First-principles data

## Ta2O5 (Cmmm)
MACE-MPA-0+D3(BJ) (machine-learned potential) results
average volume per atom: 14.1 Å3/atom
expt.: Ta2O5 (Pmmm): volume = 12.73 Å³/atom (diffraction)

## Ga3AsSb2 (P3m1), ε_[1-100] = +3.6%, uniaxial
DFT-PBEsol results
average volume per atom: 27.1 Å3/atom

## ordered Cd0.75Zn0.25S (Cm), ε_[100] = +2.4%, uniaxial
optB88-vdW results
average volume per atom: 24.8 Å3/atom

## Mo4AlC3 (P63/mmc), -1.5% uniaxial strain along [11-20]
PET-OMAD-S (machine-learned potential) results
average volume per atom: 11.6 Å3/atom

## ordered CdSe0.5Te0.5 (Pmn21), applied [001]–[100] shear of +2.25%
DFT-r2SCAN results
E_strained − E_unstrained: 0.613 meV per atom
shear stress component: 0.270 GPa

## rutile MnF2 (P42/mnm)
AM05 results
remark: not the ground state
magnetic moment per atom: 1.67 Bohr magnetons per atom

## Ga2AlN3 (P3m1), P3m1 order with 17% unlike pairs
GW (G0W0 from PBEsol) results
calculated lowest direct bandgap: 3.686 eV
expt.: Ga2AlN3 (alloy, P63mc): band gap = 4.09 eV (film, photoluminescence peak)

## CrB-type strontium monosilicide, (100) plane strained biaxially by +2.4%, remaining dimensions unchanged
DFT-PBE results
mean nearest-neighbour distance: 2.915 Å
d_min(Sr–first shell): 3.293 Å
maximum first-shell bond length around strontium: 4.144 Å

## Ba2TiTaO6 (P4/mmm)
SevenNet-l3i5 (machine-learned potential) results
Voigt–Reuss–Hill shear modulus: 88.54 GPa
Young's modulus (Voigt–Reuss–Hill average): 222.6 GPa
second-order elastic constant C11: 297.7 GPa
second-order elastic constant C12: 99.74 GPa
second-order elastic constant C13: 87.94 GPa
second-order elastic constant C33: 238.7 GPa

## Bi2RuFeO6 (Cm)
revTPSS results
electronic density of states near the Fermi level (within about 0.2 eV): 0.438 states/eV per atom
degree of spin polarisation around EF: -80.88 %
maximum atom-resolved spin moment: 3.809 μ_B

## ordered Ge0.25Si0.75 (P3m1), -1.5% biaxial strain parallel to (0001)
Tersoff (force field) results
E_strained − E_unstrained: 6.138 meV per atom
avg. in-plane stress (+ = tension): -3.236 GPa

## AgPb3 (Pm-3m), on the lattice of AgSb3
DFT-PBE results
mean nearest-neighbour distance: 3.309 Å
average Pb-site bond length (12 nearest neighbors): 3.309 Å

## PbTiO3 (lead titanium oxide) (R3m)
GW (G0W0 from PBE) results
calculated band gap: 3.63 eV

## SrBi2TiO6 (R32)
SevenNet-l3i5 (machine-learned potential) results
remark: without LO-TO splitting
maximum zone-center phonon frequency (no LO-TO splitting): 697 cm⁻¹

## vanadium aluminium carbide MAX phase (P63/mmc), ε_[11-20] = +1.2%, uniaxial
DFT-r2SCAN results
calculated band gap: 0.00 eV
expt.: unstrained V2AlC (MAX phase, P63/mmc): band gap = 0 eV (a metal, no gap)

## Ta3W2C5 (R-3m), applied [1-100]–[11-20] shear of +5.4%
DFT (LDA) results
electronic density of states near the Fermi level (within about 0.2 eV): 0.338 states/eV per atom